Calculated properties

1. RhHfF₇ (#14): r2SCAN atomic volume 12.6 Å^3/atom
2. AgAlS2 (Pna21): HSE06 atomic volume 21.5 Å^3/atom [measured: AgAlS2 (P3m1): volume = 18.14 Å³/atom (diffraction)]
3. NiCu₂Ag₃Al₂ (#129): r2SCAN atomic volume 14.0 Å^3/atom
4. MgRhCuSn (#216): r2SCAN atomic volume 15.7 Å^3/atom